DFT results

## AgFr2NaS2 in C2/m
DFT-HSE06 results
remark: doubtful: it includes the strain energy of another functional's geometry
enthalpy of mixing ΔH_mix from the Cmcm end members FrAgS and FrNaS: -9.592 meV/atom

## Hf2MoPd in P4/mmm, (110) slab, d_slab = 9.3 Å
DFT-r2SCAN results
avg. NN distance r_NN: 2.771 Å
slab thickness between the outermost nuclei: 6.924 Å
minimum interatomic distance: 2.755 Å

## CrFeSb4 in P2/m
PBEsol+SOC results
magnetic moment per atom: 0.59 μB per atom

## WPt4Cu3 in I4/mmm, (100) surface, 7.8 Å film
DFT-PBEsol results
electron work function: 5.22 eV

## CuLaO8W2 in P-1, P substituting for O (site 7 of 8), 1 out of 16
WC results
net magnetic moment of the simulation cell (spin only): 1 Bohr magnetons
maximum site-projected spin moment: 0.331 Bohr magnetons

## Al3GaSb3As in R3m, neutral Al-on-As antisite, 32-atom cell, from the pure elements
DFT (LDA) results
remark: doubtful: it includes the strain energy of another functional's geometry
E_f: 2.61 eV

## FrRb2Br3 in P-3m1, (10-10) surface, 12.8 Å film
DFT-HSE06 results
electron affinity χ: 1.69 eV

## Ba2LaRuO6 in P-1
DFT-PBEsol results
remark: not the ground state
maximum site-projected spin moment: 1.666 Bohr magnetons
measured: ordered moment 1.96 μB (powder, for Ru, neutron diffraction)

## In3Ga2N5 in I-4m2, P substituting for N (next to 4 Ga), 1 in 25
DFT-HSE06 results
theoretical max. energy gap near E_F: 1.013 eV
theoretical electronic gap between occupied and empty levels: 1.013 eV

## BaIr in P63/mmc, (11-20) slab, d_slab = 10.9 Å
PET-OMat-S (machine-learned potential) results
E_surf: 0.58 J m-2

## Co2Hf3Si4 in C2/m, (110) surface, 3.6 Å film
DFT-PBEsol results
E_surf: 2.28 J m-2

## Mg2Pd3Sb in P-3m1, neutral Mg on the Sb site, 36-site supercell, all Δμ = 0 relative to the elemental phases
DFT-r2SCAN results
E_f: -0.51 eV

## GeSi3Sn2 in P3m1
DFT-r2SCAN results
mean density of states in a window of roughly ±0.4 eV centred on E_F: 0.160 states/eV per atom

## Sb4STe5 in Cm, sheet, 2 layers
HSE06+D3 results
theoretical minimum direct energy gap: 0.600 eV

## AuC2SbTi4 in P-6m2, neutral Au monovacancy, supercell size: 32 atoms
DFT-r2SCAN results
mean density of states in a window of roughly ±0.4 eV centred on E_F: 0.632 states/eV per atom

## CuSTl in P4/nmm, nanosheet, layer count 2
HSEsol results
theoretical E_g: 0.97 eV

## AgHfSc in Pnma
DFT-PBEsol results
V/N: 20.1 Å^3/atom

## Ga2LaPdZn in I-4m2
DFT-PBEsol results
remark: without LO-TO splitting
highest optical phonon frequency at Γ: 214 1/cm

## Ca2MgO3 in Immm, (100) slab, d_slab = 9.7 Å
MS-PBEl results
ionization energy: 3.65 eV

## AlGa4P3Sb2 in Cm, (010) slab, d_slab = 6.1 Å
DFT-HSE06 results
ionization energy: 5.49 eV

## BaMgPdZn in R3m, neutral Ba monovacancy, supercell size: 32 atoms
DFT-PBEsol results
mean density of states in a window of roughly ±0.4 eV centred on E_F: 0.525 states/eV per atom

## CsSb2TlZn2 in P-3m1, (11-20) slab, d_slab = 11.3 Å
HISS results
electron affinity χ: 2.95 eV

## CdO3SnZn in P21/m
DFT (LDA) results
remark: doubtful: it includes the strain energy of another functional's geometry
formation energy from the elements: -1.46 eV/atom

## MoRu2Al in P4/mmm, (110) surface, 8.4 Å film
vdW-DF3-opt1 results
remark: doubtful: it includes the strain energy of another functional's geometry
E_surf: 2.74 J m-2